Compound	Symmetry	System	Theory	Remark	Result	expt.
cubic Ba₃InO (barium indium oxide)	Pm-3m, No. 221	-	DFT (LDA)	-	DOS within ~0.2 eV of EF 0.908 states/eV per atom	-
SiC	P3m1	+1.5% uniaxial strain along [11-20]	PET-OMAD-S (machine-learned potential)	without LO-TO splitting	highest optical phonon frequency at Γ 905 cm⁻¹	unstrained SiC (3C (zinc blende), F-43m): highest zone-centre phonon = 797.5 cm⁻¹ (292 K, FTIR reflectance)
HfTaPt10	C2/m	-3% biaxial strain in the (001) plane, other dimensions held	DFT (r2SCAN)	-	DOS within ~0.4 eV of EF 0.664 states/eV per atom; energy difference ΔE with respect to the unstrained lattice 54.17 meV/atom; average in-plane stress (tensile positive) -20.04 GPa	-
monoclinic CdZn₃Te₄ (cadmium zinc telluride)	Pm, No. 6	-	DFT-PBEsol	-	lowest Γ-point phonon frequency excluding acoustic modes (imaginary reported as negative) 30.69 cm⁻¹	-
Cd2HgZnTe4	Pmm2	-	DFT (LDA)	-	lowest Γ-point phonon frequency excluding acoustic modes (imaginary reported as negative) 23.91 cm⁻¹	-
tetragonal NaCuHgSnSe₄	I-4, No. 82	-	r2SCAN+rVV10	-	atomic volume 26.9 A^3/atom	-
ThCr2Si2-type LaNi₂As₂	-	+1.5% equibiaxial strain in (001), other strain components zero	BLYP	-	DOS within ~0.2 eV of EF 0.543 states/eV per atom	-
MgYCuAsP	Cm	-	DFT (r2SCAN)	doubtful: the gap is so narrow that the bands may be inverted	average electron effective mass 0.43 m₀	-